How well do first-principles methods describe Ba2CdB6O12 (R-3)?

### Lattice constant a
| source | value | notes |
|---|---|---|
| lab | 7.143 Å | X-ray diffraction |
| DFT-PBE | 7.232 Å | calculated |
| DFT-PBEsol | 7.142 Å | calculated |

### Lattice constant c
| source | value | notes |
|---|---|---|
| lab | 17.405 Å | X-ray diffraction |
| DFT-PBEsol | 17.26 Å | calculated |
| DFT-PBE | 17.85 Å | calculated |

### Band gap
| source | value | notes |
|---|---|---|
| lab | 4.59 eV | powder, UV-vis-NIR diffuse reflectance |
| DFT-PBE | 4.33 eV | calculated |
| GW (G0W0@r2SCAN) | 7.37 eV | calculated |
| rev-vdW-DF2 | 4.21 eV | calculated |
| DFT-HSE06 | 6.26 eV | calculated |
| DFT-PBEsol | 4.21 eV | calculated |
| vdW-DF2 | 4.34 eV | calculated |
| HSE06@PBE | 6.00 eV | calculated |
| rSCAN | 4.84 eV | calculated |
| r2SCAN+rVV10 | 5.16 eV | calculated |
| DFT-r2SCAN | 5.14 eV | calculated |